DFT results

Formula	Space group	System	Functional	Remark	Result	experimental value
Ti4CN	I-4m2	-	PET-OMAD-S (machine-learned potential)	-	ΔH_f -1.1 eV/atom	-
orthorhombic ordered Al0.8Ga0.2N	Immm	-	r²SCAN	-	a-axis lattice constant 2.882 Å; unit cell dimension b 4.076 Å; lattice constant c 14.42 Å; ρ_calc 4.856 g/cc; mean nearest-neighbor separation 2.021 Å	-
rhombohedral TiNBr	R-3m	-	PBEsol+DMFT	-	calculated band gap 1.2 eV	-
tetragonal lithium gadolinium platinum germanide (LiGdPtGe2)	I-4m2	-	GGA-PBEsol	-	DOS within ~0.2 eV of E_F 0.384 states/eV per atom; spin polarization near the Fermi level -13.03 %; modulus of rigidity (Hill average) 54.25 GPa; VRH Young's modulus 138.9 GPa; second-order elastic constant C11 155.7 GPa; second-order elastic constant C12 62.37 GPa	-
trigonal palladium copper antimonide (PdCuSb2)	P-3m1	same cell size and shape as PdAuSb2	HSE	-	DOS within ~0.2 eV of E_F 0.341 states/eV per atom; average v_F 7.964 10⁵ m/s	-
Mg2ScSn	P4/mmm	+2.4% biaxial strain in the (001) plane	SG4	-	lowest zone-centre optic mode frequency (negative when imaginary) 139.2 cm-1	-
orthorhombic strontium manganese iridium arsenide (SrMnIrAs2)	F222	-	WC	-	calculated band gap 0.0 eV	-
monoclinic cesium lithium magnesium sulfide (CsLiMgS2)	C2/m	-	HISS	-	V/N 25 Å3/atom	-
Au2GeS3	Cc	-	vdW-DF3-opt1	-	calculated band gap 0.4 eV	-
tetragonal Os-Ga-Tl compound OsGaTl	I4mm	-	GGA-PBEsol	-	second-order elastic constant C13 59.56 GPa; second-order elastic constant C33 139.0 GPa; second-order elastic constant C44 58.14 GPa; Poisson's ratio (Voigt–Reuss–Hill average) 0.281; aggregate compressional wave velocity V_P 3.532 km s⁻¹; transverse acoustic velocity v_T in polycrystalline form 1.950 km s⁻¹	-
tetragonal LiZnPO4	I-4	-	EV93	-	calculated band gap 4.9 eV	-
B2 PdCu	Pm-3m	at 4 GPa	HSE	-	V/N 13 Å3/atom	PdCu (Pm-3m) at ambient pressure: volume 13.34 Å³/atom (diffraction)
γ′-TiNi3	-	-	r²SCAN	-	ρ_calc 8.160 g/cc; mean nearest-neighbor separation 2.526 Å; a-axis lattice constant 3.572 Å; Ni-site bond length averaged over the 12 nearest neighbours 2.526 Å	-
CuNiAgIn2	Cm	-	SCAN+rVV10	-	DOS within ~0.4 eV of E_F 0.411 states/eV per atom	-
Co2N	Pnnm	+1.8% shear strain between [001] and [100]	DFT-LDA	-	DOS within ~0.2 eV of E_F 0.856 states/eV per atom; elastic strain energy 1.042 meV atom⁻¹; shear stress σ_s 2.152 GPa	-
rhombohedral ordered MgSn0.5Ge0.5Se3	R3	-	MS2	doubtful: it includes the strain energy of another functional's geometry	ΔH_f -0.6 eV/atom	-
monoclinic Sb2SSeTe	P21/m	-	MACE-MPA-0+D3(BJ) (machine-learned potential)	-	modulus of rigidity (Hill average) 11.19 GPa; VRH Young's modulus 29.34 GPa; Poisson's ratio (Voigt–Reuss–Hill average) 0.311	-
CaIrAg	Imma	-	PET-OMAD-S (machine-learned potential)	without LO-TO splitting	highest Γ-point phonon frequency 244 cm-1	-
trigonal CsLaSe2O8	P-3m1	-	r²SCAN	-	V/N 22 Å3/atom	-
Ti4In2CO	P-3m1	-	GGA-PBEsol	-	room-temperature resistivity 57 uOhm cm	-
rock-salt ZnS	-	-	rVV10	-	V/N 17 Å3/atom	ZnS (P63mc): volume 19.81 Å³/atom (diffraction)
α-TiPt	-	+1.5% [001] uniaxial strain	LAK	-	DOS within ~0.2 eV of E_F 0.855 states/eV per atom; average v_F 3.552 10⁵ m/s; elastic strain energy 2.860 meV atom⁻¹; axial stress under uniaxial loading (tensile positive) 3.863 GPa	-
cubic barium ruthenium indium oxide (Ba2RuInO6)	Fm-3m	ε_biax = +0.5% in the (111) plane	r2SCAN+D3(BJ)-ATM	not the ground state	V/N 14 Å3/atom	unstrained Ba2RuInO6 (P-3m1): volume 14.34 Å³/atom (diffraction)
tetragonal Rh-Ni-Al compound Rh3NiAl4	P4/mmm	-	HSE	-	ΔH_f -1.2 eV/atom	-
monoclinic ordered LiSn0.5Ge0.5Se1.5S0.5	Cm	ε_biax = +0.8% in the (100) plane	r²SCAN	-	low-frequency dielectric constant 27	-
tetragonal Rb2Mg2H4ClF	I4/mmm	-	GGA-PBEsol	-	low-frequency dielectric constant 12	-
NbW3	Immm	at 6 GPa	HISS	-	calculated band gap 0.0 eV	-
triclinic BaLaZnNbO6	P1	-	GGA-PBEsol	-	lowest zone-centre optic mode frequency (negative when imaginary) 97.36 cm-1; relative permittivity ε_r (electronic contribution, averaged over directions) 5.305; direction-averaged n(0) 2.303	-
cubic Mg-Zr-Pd-Al compound MgZrPdAl	F-43m	same cell size and shape as MgZrPdZn	HSEsol+SOC	-	DOS within ~0.2 eV of E_F 0.363 states/eV per atom; average v_F 6.260 10⁵ m/s	-
hexagonal Ti3Ru3BP2	P-62m	-	PET-OMat-S (machine-learned potential)	-	modulus of rigidity (Hill average) 97.24 GPa; VRH Young's modulus 251.9 GPa; second-order elastic constant C11 357.4 GPa; second-order elastic constant C12 133.7 GPa; second-order elastic constant C13 163.1 GPa; second-order elastic constant C33 237.3 GPa	-
rhombohedral Ta-V-Mn compound Ta2V3Mn	R-3m	-	HSE	-	DOS within ~0.2 eV of E_F 0.276 states/eV per atom	-
Pd4Ga	Cmmm	-	HSE	-	ΔH_f -0.4 eV/atom	-